Simulation summary

According to HSE06, monoclinic In3Ga4SbAs6 in Cm, #8 (+2% biaxial strain in the (001) plane) has a calculated band gap of 0.21 eV.
At the MN12-SX level, rhombohedral gallium(II) sulfide in R-3m, #166 (+2% biaxial strain in the (10-10) plane, other dimensions held) shows a calculated band gap of 2.49 eV. Experiment gives GaS (3-layer polytype, R-3m) a band gap of 2.55 eV (film, room-temperature photoluminescence).
According to HSE06, GePtS3Se in Pm has a calculated band gap of 1.58 eV.
At the HSE06 level, monoclinic intermetallic Sr2RuCuZn6 in C2/m, #12 (+3% biaxial strain in the (001) plane, other dimensions held) shows a calculated band gap of 0.00 eV.
At the ωB97X level, tetragonal Cs2TaOBr5 in I4mm, #107 (at 1.5 GPa) shows a calculated band gap of 7.81 eV.
According to evGW@r²SCAN, monoclinic C14H8Se2 in P2_1/c, #14 (at 6 GPa) has a calculated band gap of 3.84 eV.
According to r²SCAN+rVV10, cubic silver tetracyanoborate in P-43m, #215 (-0.8% biaxial strain in the (001) plane) has a calculated band gap of 4.60 eV.
At the DSH level, Li2TeCl6 in P-31m (+4.5% uniaxial strain along [1-100]) shows a calculated band gap of 4.46 eV.
At the HSE06 level, tetragonal lead mercury telluride Pb3HgTe4 in P4/mmm, #123 (at 6 GPa) shows a calculated band gap of 0.00 eV.
At the HSE06 level, rhombohedral zirconium titanium nickel silicide ZrTiNi2Si2 in R3m, #160 (on the lattice of ZrTiPt2Si2) shows a calculated band gap of 0.77 eV.
At the HSE12 level, cubic nickel silver arsenide NiAgAs in F-43m, #216 shows a calculated band gap of 0.00 eV.
At the HSE06+D3(BJ) level, rhombohedral calcium telluride in R-3m, #166 shows a calculated band gap of 2.83 eV. When CaTe (Fm-3m) is measured, the optical gap is 4.1 eV.